DFT results

[DFT-r2SCAN] Pd2AuAgSn (P3m1): formation energy = -0.20 eV/atom
[DFT-r2SCAN] KNa4CuO2Se (P4/mmm), -1.5% uniaxial strain along [001] (remark: doubtful: two programs disagree under PBEsol): birefringence (extraordinary less ordinary index) = 0.022
[DFT-r2SCAN] monoclinic aluminum niobate: formation energy = -3.16 eV/atom
[DFT-PBEsol] Ti3CoRh2 (P4/mmm): lowest optical phonon at the zone centre (negative if imaginary) = 71.40 cm⁻¹
[DFT-r2SCAN] K2NiBr5 (I4mm): net magnetic moment = 0.12 μB/atom
[r²SCAN+rVV10] LaHgSbO (P4/nmm), on the lattice of LaHgAsO: density of states within about 0.2 eV of the Fermi level = 0.041 states/eV per atom
[r²SCAN+rVV10] magnetite (ferroferric oxide) (Fd-3m), -3% uniaxial strain along [001]: density of states within about 0.4 eV of the Fermi level = 0.464 states/eV per atom, spin polarisation near the Fermi level = -99.78 %, largest spin moment on one atom = 3.947 μB, energy relative to the unstrained cell = 3.835 meV/atom, uniaxial stress, positive in tension = -3.683 GPa; vs experimental value: unstrained Fe3O4 (Fd-3m): ordered moment = 3.82 μB (single crystal, for Fe, 298 K, A (tetrahedral) site, 1.2% Ti, room temperature uncertain)
[HSE06+D3(BJ)] ordered SnS0.5Se0.5Te (P3m1), -2% biaxial strain in the (0001) plane: density of states within about 0.2 eV of the Fermi level = 0.144 states/eV per atom, energy relative to the unstrained cell = 8.015 meV/atom, mean in-plane stress, positive in tension = -2.472 GPa
[MACE-MPA-0 (machine-learned potential)] TiHfMoSi6 (P2): shear modulus (Hill average) = 116.7 GPa, Young's modulus (Hill average) = 291.3 GPa, Poisson's ratio (Hill average) = 0.248, longitudinal speed of sound in a polycrystal = 7.492 km/s, transverse speed of sound in a polycrystal = 4.334 km/s, elastic Debye temperature = 586.2 K
[DFT-r2SCAN] Hf4CO3 (P4/mmm): mean distance to the nearest neighbour = 2.257 Å, lattice constant a = 3.233 Å, lattice constant c = 9.117 Å, mean distance from the O site to its 6 nearest neighbours = 2.287 Å
[BEEF-vdW] Ti2AlN (R3m) (remark: doubtful: it includes the strain energy of another functional's geometry): energy relative to the P63/mmc structure = 24.42 meV/atom
[DFT-PBEsol] SrSn4Se5 (Immm), -3% uniaxial strain along [010], other dimensions held: calculated band gap = 0.00 eV
[rVV10] Rh3P3I5Br (P31m): formation energy = -0.54 eV/atom
[PET-OMat-S (machine-learned potential)] ZrAuAl (P63mc): volume = 18.9 Å³/atom
[DFT-PBEsol] FeCo2Sn4 (I4/mmm) (remark: without LO-TO splitting): highest zone-center phonon frequency = 225 cm-1
[DFT-HSE06] Zr2V3Al (R-3m): calculated band gap = 0.00 eV
[DFT-r2SCAN] NaLi2Tl2Br5 (Cm): mean electronic relative permittivity = 3.611, long-wavelength refractive index (mean over directions) = 1.900
[rev-vdW-DF2] magnesium selenide (P42/mnm): calculated smallest direct gap = 2.256 eV; vs experimental value: MgSe (zinc blende, F-43m): band gap = 4.05 eV (300 K)
[DFT-r2SCAN] HfPtSi (P-62m): bulk modulus = 202 GPa
[rSCAN] CaMgAl (P-62m) (remark: doubtful: it includes the strain energy of another functional's geometry): formation energy = -0.20 eV/atom
[WC] quicklime (P42/mnm) (remark: without LO-TO splitting): highest zone-center phonon frequency = 490 cm-1; vs experimental value: CaO (Fm-3m): highest zone-centre phonon = 311 cm⁻¹
[DD-RSH-CAM] In4S2Te3Se (P1), +2% biaxial strain in the (010) plane: calculated band gap = 2.19 eV
[DFT-r2SCAN] Hf2N2O (I4/mmm): lattice constant a = 3.981 Å, lattice constant c = 10.82 Å, density = 7.767 g/cm³, mean distance to the nearest neighbour = 2.016 Å
[PET-MAD-S 1.6 (machine-learned potential)] ordered FrCs1.5Rb0.5H3 (Cm): lowest optical phonon at the zone centre (negative if imaginary) = 29.47 cm⁻¹